{"formula": "MgHg2Te3", "sg": "Imm2", "case": "at 2 GPa", "xc": "PBEsol", "V/N [A^3/atom]": 32.6}
{"formula": "Hf3TiIn", "sg": "Imm2", "xc": "r2SCAN", "lattice parameter a [Å]": 3.257, "lattice constant b [Å]": 4.117, "cell parameter along the c axis [Å]": 15.76, "density ρ [g/cm^3]": 10.98, "mean nearest-neighbor separation [Å]": 3.000, "shortest In nearest-neighbour distance [Å]": 3.077}
{"formula": "orthorhombic Ag2InSn intermetallic", "sg": "Amm2", "xc": "r2SCAN", "V/N [A^3/atom]": 21.6}
{"formula": "rhombohedral bismuth telluride", "sg": "R-3m", "case": "-3.6% uniaxial strain along [1-100]", "xc": "r2SCAN+D3(BJ)", "lattice parameter a [Å]": 4.288, "cell parameter along the c axis [Å]": 31.82, "density ρ [g/cm^3]": 7.699, "mean nearest-neighbor separation [Å]": 3.073, "shortest Bi nearest-neighbour distance [Å]": 3.032, "maximum first-shell Bi–neighbour separation r_max [Å]": 3.249, "experiment": "unstrained Bi2Te3 (R-3m): a = 4.38, c = 30.57 Å; unstrained Bi2Te3 (tellurobismuthite, Bi2Te2S type, R-3m): density = 7.862 g/cm³ (298 K, X-ray diffraction)"}
{"formula": "orthorhombic ZrSi2 (zirconium disilicide)", "sg": "Cmcm", "case": "at 12 GPa", "xc": "r2SCAN", "lattice parameter a [Å]": 3.609, "lattice constant b [Å]": 14.29, "cell parameter along the c axis [Å]": 3.596, "density ρ [g/cm^3]": 5.279, "mean nearest-neighbor separation [Å]": 2.520, "shortest Si nearest-neighbour distance [Å]": 2.363, "experiment": "ZrSi2 (Cmcm): a = 3.706, b = 14.735, c = 3.672 Å (diffraction, on the paper's own axes); ZrSi2 (orthorhombic, Cmcm) at ambient pressure: density = 4.88 g/cm³ (theoretical density)"}
{"formula": "tetragonal CaCuPN", "sg": "P4/nmm", "xc": "MACE-MPA-0 (machine-learned potential)", "bulk modulus K [GPa]": 97}
{"formula": "MgCd3S2Te2", "sg": "P3m1", "xc": "PBEsol", "ΔE_f [eV/atom]": -0.60}
{"formula": "trigonal strontium indium phosphide (SrInP)", "sg": "P3m1", "xc": "BLYP+D3", "remark": "without LO-TO splitting", "highest optical phonon frequency at Γ [cm⁻¹]": 218}
{"formula": "trigonal CsGaPH", "sg": "P3m1", "xc": "PBEsol", "V/N [A^3/atom]": 22.3}
{"formula": "trigonal Ge3S3SeTe2", "sg": "P31m", "xc": "rVV10", "remark": "without LO-TO splitting", "highest optical phonon frequency at Γ [cm⁻¹]": 308}
{"formula": "HgCd3O4", "sg": "Pmmm", "case": "+3% uniaxial strain along [010], other dimensions held", "xc": "PET-OMat-S (machine-learned potential)", "lowest Γ-point phonon frequency excluding acoustic modes (imaginary reported as negative) [cm⁻¹]": 26.27}
{"formula": "trigonal cadmium beryllium zinc sulfide (CdBeZn2S4)", "sg": "P3m1", "case": "+4.5% shear strain between [1-100] and [0001]", "xc": "PBEsol+D3(BJ)", "strain energy per atom [meV atom⁻¹]": 2.886, "τ [GPa]": 1.099}
{"formula": "RuB", "sg": "Immm", "xc": "PBEsol", "longitudinal acoustic velocity (polycrystalline average) [km/s]": 7.559, "v_t (polycrystal) [km/s]": 4.151, "Θ_D (elastic) [K]": 637.0}
{"formula": "triclinic In2GaAlSbP3", "sg": "P1", "xc": "r2SCAN", "direction-averaged hole mass m_h (harmonic mean) [mₑ]": 0.190, "highest Gamma-point phonon wavenumber of the calculated cell [cm⁻¹]": 415.7, "excess enthalpy over a mechanical mixture of I-4 In2GaAlP4 and I-4 In2GaAlSb4 [meV atom⁻¹]": 36.75}
{"formula": "hexagonal NiO2 (nickel dioxide)", "sg": "P63mc", "case": "-1.5% biaxial strain in the (0001) plane", "xc": "r2SCAN+rVV10", "computed smallest direct gap [eV]": 1.692}
{"formula": "tetragonal magnesium cadmium zinc sulfide (MgCdZn2S4)", "sg": "I-4", "xc": "r2SCAN+D3(BJ)", "effective mass of electrons [mₑ]": 0.21}
{"formula": "tetragonal MnZnSn intermetallic", "sg": "P4/nmm", "case": "on the lattice of MnZnGe", "xc": "optB88-vdW", "magnetic moment per atom [Bohr magnetons per atom]": 0.71}
{"formula": "hexagonal W2GeC", "sg": "P63/mmc", "xc": "PET-OMat-S (machine-learned potential)", "ΔE_f [eV/atom]": 0.13}
{"formula": "monoclinic Lu4N2TeSSe", "sg": "Cm", "xc": "PBEsol", "effective mass of electrons [mₑ]": 0.47}
{"formula": "tetragonal Co8B3C", "sg": "P422", "xc": "r2SCAN", "remark": "doubtful", "V/N [A^3/atom]": 8.5}
{"formula": "ZnC4H4Se4", "sg": "C2", "xc": "PBEsol", "lowest Γ-point phonon frequency excluding acoustic modes (imaginary reported as negative) [cm⁻¹]": 35.55, "direction-averaged optical dielectric constant": 4.522, "direction-averaged n(0)": 2.127}
{"formula": "cubic La6Al2NO", "sg": "Fm-3m", "xc": "PET-OMAD-S (machine-learned potential)", "remark": "without LO-TO splitting", "highest optical phonon frequency at Γ [cm⁻¹]": 348}
{"formula": "trigonal AlTe (aluminum monotelluride)", "sg": "P-3m1", "xc": "HSE06+D3", "remark": "without LO-TO splitting", "highest optical phonon frequency at Γ [cm⁻¹]": 446}
{"formula": "cubic TaPt3 intermetallic", "sg": "Pm-3m", "case": "on the lattice of TaRu3", "xc": "HSE06", "density of states N(E) averaged over approximately E_F ± 0.2 eV [states/eV per atom]": 0.908, "mean magnitude of the group velocity on the Fermi surface [10⁵ m/s]": 3.402}
{"formula": "hexagonal SnTe (tin telluride)", "sg": "P63mc", "xc": "rVV10", "lowest Γ-point phonon frequency excluding acoustic modes (imaginary reported as negative) [cm⁻¹]": 19.90}
{"formula": "ZnC4H4SeS3", "sg": "P1", "xc": "HSE06", "computed smallest direct gap [eV]": 2.988}
{"formula": "tetragonal Zr6Ti4CuAg intermetallic", "sg": "I4/mmm", "xc": "MACE-MPA-0 (machine-learned potential)", "v_t (polycrystal) [km/s]": 2.189, "Θ_D (elastic) [K]": 271.3}
{"formula": "monoclinic MoCu2Al intermetallic", "sg": "P2/m", "xc": "r2SCAN", "density ρ [g/cm^3]": 7.650, "mean nearest-neighbor separation [Å]": 2.566, "lattice parameter a [Å]": 4.746, "lattice constant b [Å]": 2.566, "cell parameter along the c axis [Å]": 4.783, "interaxial angle β in the conventional cell [deg]": 111.3}
{"formula": "rhombohedral yttrium gold fluoride (YAuF6)", "sg": "R-3", "xc": "HSE06", "computed band-gap energy [eV]": 0.00}
{"formula": "rhombohedral tin zirconium fluoride (SnZrF6)", "sg": "R-3", "xc": "r2SCAN", "remark": "without LO-TO splitting", "highest optical phonon frequency at Γ [cm⁻¹]": 605}
{"formula": "10H-zinc sulfide", "case": "-1.6% biaxial strain in the (0001) plane", "xc": "r2SCAN", "V/N [A^3/atom]": 19.1, "experiment": "unstrained ZnS (10-layer polytype, P63mc): volume = 19.76 Å³/atom (diffraction)"}
{"formula": "trigonal HfNb2Au9 intermetallic", "sg": "P-3m1", "xc": "MACE-MPA-0 (machine-learned potential)", "VRH shear modulus G [GPa]": 19.27, "aggregate Young's modulus Y (VRH) [GPa]": 55.40, "C11 [GPa]": 184.4, "C12 [GPa]": 134.0, "C13 [GPa]": 124.6, "C33 [GPa]": 193.7}